Computed values

Within r²SCAN, NaRh₂O₄ in Pnma is found to have an atomic volume of 10.5 Å³ per atom. As measured, NaRh2O4 (Pnma) has a volume of 10.51 Å³/atom (diffraction).

Within r²SCAN, Li₄Sn₃O₈ in R3̄m is found to have an electronic dielectric permittivity ε_el (r2SCAN meta-GGA) of 3.27.

Within r2SCAN+rVV10, Au₆InAl₂ in I4/mmm is found to have a shear modulus of 19 GPa and a Young's modulus of 56 GPa.

Within GGA-PBEsol, the (102) surface of LaSnO in P4/nmm is found to have a surface energy of 0.75 J m⁻².

Within a hydrogen-like model (on r2SCAN+rVV10's band mass), a Ca interstitial in Ga₂BiP in I4̄2d (remark: a hydrogen-like estimate) is found to have a depth of the donor charge transition level from the CBM of 0.00 eV and a deepest defect level measured from the nearest band edge of 0.01 eV.

BaRu₂P₂ in I4/mmm was studied in r²SCAN, where its atomic volume equals 19.9 Å³ per atom.

Within r2SCAN+rVV10, chalcopyrite ZnGeAs₂ is found to have a theoretical density of 5.37 g/cc, an energy relative to the most stable decomposition products of -64 meV/atom and an atomization energy per atom of 3.18 eV atom⁻¹. In experiments on it, the density is 5.32 g/cm³ (chalcopyrite).

Within r²SCAN, rutile GeO₂ is found to have a theoretical density of 6.19 g/cc, an energy relative to the most stable decomposition products of -471 meV/atom and an atomization energy per atom of 4.97 eV atom⁻¹. Experimentally, GeO2 (P42/mnm) has a density of 6.239 g/cm³ (α, tetragonal, 293 K) and a cohesive energy of 340.9 kcal/mol (rutile).

Within r2SCANh, Mg₄₀Zn₇SnN₃₂ in Imm2 is found to have a ΔH_f of -0.66 eV atom⁻¹.

Within r2SCAN, averaged at 300 K, over all directions, Ra₂Sc₂O₅ in Pbam is found to have an avg. m_h* of 4.22 m_0.

Sr7Ag8Sn(AsO4)8 in P1 was studied in HSE, where its ΔH_f equals -1.62 eV atom⁻¹.

Within r2SCAN+U, Sr₁₆BiCo₇Nb₈O₄₈ in P1̄ is found to have a ΔH_f of -2.79 eV atom⁻¹.

CaRu₂B₂ in I4/mmm was studied in r²SCAN, where its bulk modulus equals 106 GPa.

Within r²SCAN, MoGa₂₆As₂₇ in F4̄3m is found to have a bulk modulus of 73 GPa.

Within r²SCAN, t-ZrO₂ is found to have a mean linear thermal expansion coefficient at room temperature within the full quasi-harmonic approximation (r2SCAN) of 11.5 ppm/°C and a proportion of the positive part of the thermal expansion coefficient α at room temperature cancelled by phonons with Grüneisen parameter γ < 0, from the r2SCAN functional of 0.00 %. Measurements on it find a linear thermal expansion coefficient of 8.4 10⁻⁶/K (TZP ceramic).

The (100) face of cubic SrSnO₃ in Pm3̄m was studied in r²SCAN, where its surface energy equals 1.26 J m⁻².

The (111) surface of Sc6Mg2C in Fm-3m was studied in r2SCAN+rVV10, where its work function Φ equals 3.97 eV.

Within r2SCANh, SrMg₈Hg₃Zn₄S₁₆ in I4̄m2 is found to have an atomic volume of 23.0 Å³ per atom.

Within r2SCAN+rVV10, ScIn₃S₆ in R3̄ (non-spin-polarized) is found to have a ΔH_f of -1.12 eV atom⁻¹.

The (110) face of Mg₂CdTe₃ in Cmc2₁ was studied in r²SCAN, where its ionization potential equals 6.03 eV.

TlCaBr₃ in Cmcm was studied in a hybrid's calculation of manganese's light (HSE06 ΔSCF on r2SCAN+U's structure, scaled to measurement), where its emission energy E_em of Mn²⁺ equals 2.141 eV.

Within r2SCAN+rVV10, Cu₈Cd₃RhSn₄Te₈Se₈ in Imm2 is found to have a ΔH_f of -0.28 eV atom⁻¹.

Within r2SCAN+D4, beta-V₂O₅ is found to have a theoretical density of 3.82 g/cc and an energy relative to the most stable decomposition products of 24 meV/atom. As measured, V2O5 (Pmmn) has a density of 3.357 g/cm³.

Y₂InSe in P6₃/mmc was studied in r²SCAN, where its ΔH_f equals -1.27 eV atom⁻¹.